| Crystal | Symmetry | Theory | Volume [Å³/atom] | measured |
|---|---|---|---|---|
| Cs2Se3 | No. 36 | LDA | 33.3 | volume 37.86 Å³/atom (diffraction) |
| CdZnO2 | Cmmm | PBEsol+U | 14.6 | - |
| anatase-type tin dioxide | No. 141 | PET-OMat-S (machine-learned potential) | 14.2 | SnO2 (P42/mnm): volume 11.91 Å³/atom (diffraction) |
| GeSiSn | No. 8 | PET-MAD-S 1.6 (machine-learned potential) | 25.5 | - |
| m-zirconia | - | MACE-MPA-0+D3(BJ) (machine-learned potential) | 12.1 | volume 11.73 Å³/atom (298 K, diffraction) |
| Cd4SSe2Te2Zn | No. 8 | PET-OMat-S (machine-learned potential) | 30.0 | - |
| Pb2GeSi3N8 | Pm | PBE | 13.2 | - |
| scheelite-type PbWO4 | I41/a | PET-OMat-S (machine-learned potential) | 15.8 | volume 15.28 Å³/atom (diffraction) |